* rock-salt neodymium nitride: HSEsol atomic volume 16.7 Å³ per atom [expt.: volume = 17.18 Å³/atom (diffraction)]
* B1 cerium monosulfide: r2SCAN+rVV10 lattice parameter a 5.780 Å [expt.: a = 5.79 Å (cubic)]
* rhombohedral arsenic triiodide (space group No. 148), geometry from r2SCAN plus rVV10 nonlocal correlation: r2SCANh calculated E_g 2.84 eV [expt.: band gap = 2.08 eV (293 K, indirect, optical absorption)]
* hexagonal lutetium manganite (space group No. 185): vdW-DF2 lattice parameter a 6.155 Å, lattice parameter c 11.659 Å [expt.: a = 6.046, c = 11.407 Å (diffraction)]
* β-uranium trioxide: HSE06 ΔH_f -3.21 eV atom⁻¹ [expt.: formation enthalpy = -292.6 kcal/mol (β, 298 K, solution calorimetry)]
* monoclinic lanthanum calcium oxyborate (space group No. 8): vdW-DF3-opt2 bulk modulus K 100 GPa
* trigonal SrCd₂Sb₂ (space group No. 164): HSEsol lattice parameter a 4.695 Å, lattice parameter c 7.761 Å [expt.: a = 4.709, c = 7.822 Å (diffraction)]
* orthorhombic VIr: vdW-DF3-opt2 lattice parameter a 5.787 Å, cell length b 6.710 Å, lattice parameter c 2.795 Å [expt.: a = 5.791, b = 6.756, c = 2.796 Å (diffraction, on the paper's own axes)]
* orthorhombic ZnSb (space group Pbca): AM05 sound velocity, longitudinal 3.83 km/s, S-wave velocity V_S 2.20 km/s, Debye temperature 252 K [expt.: longitudinal speed of sound = 3.912 km/s (300 K, Hill average of the ultrasonic elastic constants of Balazyuk et al.), transverse speed of sound = 2.25 km/s (at room temperature, from ultrasonic elastic constants), Debye temperature = 248 K (orthorhombic ZnSb, single crystal, calorimetric, heat capacity)]
* CuCrO2 (space group R-3m): RPBE spin moment per Cr atom 2.40 μB [expt.: ordered moment = 2.8 μB (single crystal, for Cr, 5 K, neutron diffraction)]
* orthorhombic YNiC₂ (space group No. 38): BEEF-vdW ΔH_f -0.33 eV atom⁻¹
* diamond-cubic Ge (space group Fd-3m), on the r2SCAN structure: LC-ωPBE calculated smallest direct band-gap energy E_g,dir 4.89 eV
* chalcopyrite zinc germanium arsenide: vdW-DF-cx ΔH_f -0.13 eV atom⁻¹ [expt.: formation enthalpy = -73.2 kJ/mol]
* Re4Si7 (space group Cm): revPBE+D3 calculated E_g 0.00 eV [expt.: ReSi1.75 (alloy, triclinic, P1): band gap = 0.15 eV (298 K, indirect, optical measurements)]
* γ-Ni₃₁Si₁₂: LAK ΔH_f -0.35 eV atom⁻¹ [expt.: formation enthalpy = -0.4459 eV/atom]
* half-Heusler HfCoSb: r2SCAN+rVV10 lattice parameter a 6.009 Å [expt.: a = 6.038 Å]
* rhombohedral cadmium chloride (space group No. 166): PBEsol (remark: the highest polar mode's) zone-centre transverse optical phonon frequency 209 1/cm
* monoclinic RbPb₂Cl₅ (space group No. 14): r2SCAN calculated E_g 4.08 eV [expt.: band gap = 4.83 eV (monoclinic)]
* rock-salt BaSe (space group Fm-3m): HSE06+D3 C33 104 GPa, C44 15.6 GPa, C66 15.6 GPa
* orthorhombic palladium iodate (space group No. 61): vdW-DF-cx lattice parameter a 5.730 Å, cell length b 5.924 Å, lattice parameter c 15.093 Å [expt.: a = 5.839, b = 6.037, c = 15.071 Å (293 K, diffraction, on the paper's own axes)]
* orthorhombic iridium(III) sulfide (space group No. 60): BEEF-vdW, with its ensemble's spread ΔH_f -0.33 eV atom⁻¹ [expt.: formation enthalpy = -234 kJ/mol]
* fcc calcium: rev-vdW-DF2 bulk modulus K 17 GPa [expt.: bulk modulus = 18.4 GPa (fcc)]
* Tl-2212 (Tl-2212): BEEF-vdW magnetization M 0.00 μ_B/atom
* chalcopyrite copper gallium sulfide: revPBE C33 99.0 GPa, C44 47.8 GPa, C66 48.1 GPa